Calculated properties

AuScGe [P6_3mc] was studied in DFT-r2SCAN, where its cell length a equals 4.325 angstrom, its length of lattice vector c equals 6.916 angstrom, its crystal density equals 9.324 g/cm^3, its mean NN distance equals 2.677 angstrom, its minimum distance from Ge to its nearest neighbors equals 2.596 angstrom and its largest Ge–ligand distance in the first coordination shell equals 3.237 angstrom. When it is measured, a = 4.308 Å (Guinier powder X-ray diffraction).
Te2SeO9 [P-3m1] (at 8 GPa) was studied in DFT-PBE (remark: doubtful), where its N(E) within ~0.4 eV of EF equals 0.288 states/eV per atom.
VNb3O8 [P2/m] was studied in DFT-PBEsol, where its N(E) within ~0.4 eV of EF equals 0.507 states/eV per atom, its spin polarization near the Fermi level equals 31.81 % and its maximum local spin moment equals 1.728 μB.
AlGaSc2Se6 [R3] was studied in DFT-PBE, where its electron effective mass equals 0.59 m0.
NiPdPtFe3 [Pmm2] was studied in EAM (force field) (remark: without LO-TO splitting), where its ω_max(Γ) equals 262 cm^-1.
TiMo2Si2C5 [R3m] was studied in DFT-PBE, where its volume equals 12 Å³ per atom.
B4P2AsSb [R3m] was studied in DFT-PBE, where its electron effective mass equals 0.31 m0.
Within DFT-PBEsol, LiNa5Se6 [P-62m] is found to have a ΔHf of -0.8 eV/atom.
Within DFT-r2SCAN, rock-salt CaO [Fm-3m] (at 3 GPa) is found to have a m.p. of 3387 K. Measurements on CaO (lime, Fm-3m) at ambient pressure find a melting point of 2927 °C.
Within PET-OMat-S (machine-learned potential), wurtzite ZnS (-1.6% isotropic strain within the (0001) plane) is found to have a volume of 20 Å³ per atom. As measured, unstrained ZnS (P63mc) has a volume of 19.81 Å³/atom (diffraction).
PdNiGe [P-62m] was studied in SevenNet-l3i5 (machine-learned potential), where its minimum optical phonon frequency ω_min at the Γ point (imaginary modes negative) equals 73.88 cm^-1.
Within PBE0@PBE, type-VIII clathrate Si (P = 0.5 GPa) is found to have a calculated electronic band gap of 2.5 eV. In the lab, Si (phase not stated) at ambient pressure shows a band gap of 1.1 eV (indirect, bulk).
Within PW91, a sheet of AgSbBr4 is found to have an electron effective mass of 0.42 m0.
Within PBE+D3(BJ), In2S3 [R-3m] is found to have a volume of 22 Å³ per atom. Experiment gives In2S3 (R-3c) a volume of 21.83 Å³/atom (diffraction).
Within DFT-PBE, NbAlBa2O6 [P4/mmm] is found to have a volume of 13 Å³ per atom.
Within DFT-PBEsol, Nowotny–Juza ZnLiP (+0.5% [001] uniaxial strain) is found to have a static εr of 15. Experimentally, unstrained ZnLiP (zincblende, F-43m) has a static permittivity of 9.6.
Within DFT-PBE, SnGe [P6_3mc] is found to have a volume of 30 Å³ per atom.
Within DFT-PBE, ScGe2NbO8 [I-4] (uniaxial strain ∥ [001]: +2%, transverse dimensions constant) (remark: doubtful) is found to have a hole effective mass (harmonic mean over directions) of 1.552 m0.
Within SevenNet-l3i5+D3(BJ) (machine-learned potential), LaYO3 [P3m1] (-1% biaxial strain in the (10-10) plane) is found to have a ΔE vs. the undeformed cell of 0.668 meV per atom and a mean in-plane normal stress in the tension-positive convention of -0.731 GPa.
Within SCAN, PtTiZr2Si4 [Pm] (+2% isotropic strain within the (100) plane) is found to have a calculated electronic band gap of 0.0 eV.
pyrargyrite Ag3SbS3 [R3c] was studied in DFT-PBEsol, where its ΔHf equals -0.1 eV/atom. Experimentally, it has a formation enthalpy of -141 kJ/mol (298 K, EMF).
ZnCdO2 [P3m1] (+2.4% isotropic strain within the (0001) plane) was studied in DFT-PBEsol, where its out-of-plane strain normal to (0001) equals -2.528 %.
Within rev-vdW-DF2, CoFe3Te4 [P-4m2] is found to have a net magnetization of 0.6 Bohr magnetons per atom.
Within DFT-PBE, In3PSb2 [I-4m2] (remark: doubtful) is found to have a GH of 21.59 GPa, a Young's modulus E in the Hill approximation of 55.41 GPa, an elastic stiffness constant C11 of 75.57 GPa, an elastic stiffness constant C12 of 20.09 GPa, an elastic stiffness constant C13 of 32.44 GPa and an elastic stiffness constant C33 of 62.61 GPa.